Simulation summary

formula; symmetry; case; method; remark; result; observed
Bi₂F₅MnO₂; P1̄; -; PBE+U; -; "unit-cell parameter a 5.774 Å; b 7.217 Å; lattice constant c 7.768 Å"; -
MnPtCoPd; P4mm; -; GGA-PBEsol; not the ground state; enthalpy of formation -0.1 eV per atom; -
IrNbRu₂; Fm3̄m; -; RPBE; -; volume per atom 15 Å³/atom; -
HfN₃W₂; P2/m; -; r²SCAN; -; density of states within about 0.4 eV of the Fermi energy 0.495 states/eV per atom; -
NiMn; R-3m; -; LDA; -; "density ρ 9.444 g/cm³; ⟨dNN⟩ 2.399 Å; unit-cell parameter a 2.399 Å; lattice constant c 12.03 Å; mean Mn-site bond distance (CN = 12) 2.418 Å"; -
BN; P6̄m2; +3% uniaxial strain along [11-20]; rev-vdW-DF2; without LO-TO splitting; highest-frequency Γ mode without LO–TO splitting 1307 cm-1; unstrained BN (hexagonal, AA' stacking, P63/mmc): highest zone-centre phonon 1367 cm⁻¹ (infrared spectroscopy)
Cl₂P₂Ti₂Zn; Cm; -; PET-OMat-S (machine-learned potential); without LO-TO splitting; highest-frequency Γ mode without LO–TO splitting 382 cm-1; -
CCr₃N₃Ru; P3m1; -; r2SCAN+rVV10; -; enthalpy of formation -0.2 eV per atom; -
FeLa2BiO6; R-3; -0.8% uniaxial strain along [1-100]; GGA-PBEsol; -; volume per atom 14 Å³/atom; -
ordered GeS₀.₅Se₀.₅; -; 2D sheet; GGA-PBE; doubtful: it relaxed to a cell whose proportions differ from the given one's by over 8%; electron affinity χ 3.6 eV; -
In₆NSb₅; Pm; -; GGA-PBEsol; -; density of states within about 0.4 eV of the Fermi energy 0.212 states/eV per atom; -
Ti3VSi4; Pmmm; -3% biaxial strain in the (010) plane; optB86b-vdW; -; density of states within about 0.2 eV of the Fermi energy 0.641 states/eV per atom; -
YHf2TaO8; I-4; -; SCAN; -; effective mass of electrons 1.88 m_0; -
BiFeO₃; R3c; +0.5% biaxial strain in the (0001) plane; MACE-MPA-0 (machine-learned potential); not the ground state; "strain-induced change in total energy 0.593 meV per atom; mean in-plane stress σ∥ (positive = tensile) 1.433 GPa"; -
O₆Pb₂TiZr; R3m; -; r2SCAN0; -; calculated electronic band gap 5.2 eV; -
lautite (AsCuS); Pnma; -1% biaxial strain in the (010) plane; GGA-PBE; -; "density of states within about 0.4 eV of the Fermi energy 0.119 states/eV per atom; strain-induced change in total energy 1.631 meV per atom; mean in-plane stress σ∥ (positive = tensile) -1.179 GPa"; -
InN; P6̄m2; -; GGA-PBE; -; "density of states within about 0.2 eV of the Fermi energy 0.189 states/eV per atom; ⟨vF⟩ 4.011 10⁵ m/s; energy difference ΔE with respect to the wurtzite phase 576.2 meV per atom"; -
As₂Se₃; -; 2D sheet; GGA-PBEsol; -; ionization potential 5.2 eV; -
Chevrel-phase Mo₆NaSe₈; -; -2.4% biaxial strain in the (0001) plane; GGA-PBEsol; -; "unit-cell parameter a 9.247 Å; lattice constant c 11.89 Å; density ρ 6.964 g/cm³; ⟨dNN⟩ 2.538 Å; shortest Mo–neighbor distance in the first coordination shell 2.504 Å; distance from molybdenum to the furthest atom in its first coordination sphere 2.758 Å"; unstrained Mo6NaSe8 (R-3): a = 9.572, c = 11.716 Å (300 K, diffraction)
NbW2MoSe8; Pmm2; -2.25% biaxial strain in the (010) plane, other dimensions held; GFN1-xTB (tight binding); -; "density of states within about 0.4 eV of the Fermi energy 0.316 states/eV per atom; strain-induced change in total energy 10.49 meV per atom; mean in-plane stress σ∥ (positive = tensile) -4.173 GPa"; -
FeLiO₇P₂; P2₁; +3% biaxial strain in the (001) plane; PBE+U; -; largest single-site spin moment (m_max) 4.239 μ_B; unstrained FeLiO7P2 (P21): ordered moment 4.6 μB (for Fe, at 1.5 K)
Ga₄In₄SSe₆Te; Amm2; -1% uniaxial strain along [010]; GGA-PBE; -; "unit-cell parameter a 6.437 Å; b 11.49 Å; lattice constant c 11.68 Å; density ρ 5.275 g/cm³; ⟨dNN⟩ 2.629 Å; shortest S–neighbor distance in the first coordination shell 2.335 Å"; -
FeCo2Ni; P4/mmm; -; GGA-PBEsol; -; "density of states within about 0.2 eV of the Fermi energy 0.927 states/eV per atom; ⟨vF⟩ 3.267 10⁵ m/s; spin polarisation of the electronic states near the Fermi level -56.56 %; largest single-site spin moment (m_max) 2.607 μ_B"; -
CuAuO2; P-3m1; -; r²SCAN; -; "density of states within about 0.2 eV of the Fermi energy 0.913 states/eV per atom; ⟨vF⟩ 2.179 10⁵ m/s"; -
kieserite-type H₂MgO₅Se; -; +3% uniaxial strain along [010]; GGA-PBE; -; "strain-induced change in total energy 1.688 meV per atom; applied uniaxial stress (σ > 0 for tension) 1.742 GPa"; -
AsBaCd₂P; P4mm; -; GGA-PBEsol; -; "elastic stiffness c11 87.85 GPa; elastic stiffness c12 16.50 GPa; elastic stiffness c13 28.50 GPa; elastic stiffness c33 68.27 GPa; elastic stiffness c44 -5.53 GPa"; -
Be₂CdHgSe₄; P3m1; -; GGA-PBE; -; effective mass of electrons 0.10 m_0; -
Ni3Zn3Ge2; Pmm2; -; GGA-PBEsol; -; volume per atom 13 Å³/atom; -
BrF₆Rb₂Te; Fm3̄m; on the lattice of Cs2TeBrF6; WC; -; calculated electronic band gap 0.0 eV; -
AlInP2; P4/mmm; -; LDA; -; density of states within about 0.2 eV of the Fermi energy 0.519 states/eV per atom; -
NaI; Fm-3m; -; GLLB-SC; -; effective mass of electrons 0.31 m_0; -
PdPtRb₄; R3̄m; on the lattice of K4PtPd; PBEsol0; -; calculated lowest direct bandgap 1.986 eV; -